PBEsol+U+V (U and V by linear response) predicts that K3CoF6 [I4/m, No. 87] (element: Co) has a DFT+U+V bandgap Eg (PBEsol functional) of 3.39 eV.

PBEsol+U+V (U and V by linear response) predicts that Bi4Mn2Fe2O11 [P1] (element: Mn) has a DFT+U+V bandgap Eg (PBEsol functional) of 1.68 eV.

PBEsol+U+V (U and V by linear response) predicts that SrCrO2 [P4/mmm, No. 123] (element: Cr) has a DFT+U+V bandgap Eg (PBEsol functional) of 1.59 eV.

PBEsol+U+V (U and V by linear response) gives CsMnCl4 [R-3, No. 148] (element: Mn) a DFT+U+V bandgap Eg (PBEsol functional) of 0.83 eV.

PBEsol+U+V (U and V by linear response) predicts that Rb2NiFeCl6 [P4/mmm, No. 123] (element: Ni) has a DFT+U+V bandgap Eg (PBEsol functional) of 2.70 eV.

PBEsol+U+V (U and V by linear response) gives Sr2CrRuO6 [R-3, No. 148] (element: Cr) a DFT+U+V bandgap Eg (PBEsol functional) of 2.04 eV.

PBEsol+U+V (U and V by linear response) gives LiTi2Cl6 [R3] (element: Ti) a DFT+U+V bandgap Eg (PBEsol functional) of 2.07 eV.

PBEsol+U+V (U and V by linear response) gives CrV2SbO8 [C2/m, No. 12] (element: V) a DFT+U+V bandgap Eg (PBEsol functional) of 2.36 eV.

As measured, LiFeP2O7 (P21) has an optical gap of 2.58 eV (single crystal, absorption edge in optical transmission). PBEsol+U+V (U and V by linear response) gives LiFeP2O7 [C2] a DFT+U+V bandgap Eg (PBEsol functional) of 3.54 eV.

PBEsol+U+V (U and V by linear response) gives CuNi4O5 [C2/m] (element: Ni) a DFT+U+V bandgap Eg (PBEsol functional) of 2.14 eV.

PBEsol+U+V (U and V by linear response) gives Al3CrO6 [R3, No. 146] (element: Cr) a DFT+U+V bandgap Eg (PBEsol functional) of 4.96 eV.

PBEsol+U+V (U and V by linear response) predicts that Ca5Mn2O7 [P-1, No. 2] (element: Mn) has a DFT+U+V bandgap Eg (PBEsol functional) of 3.38 eV.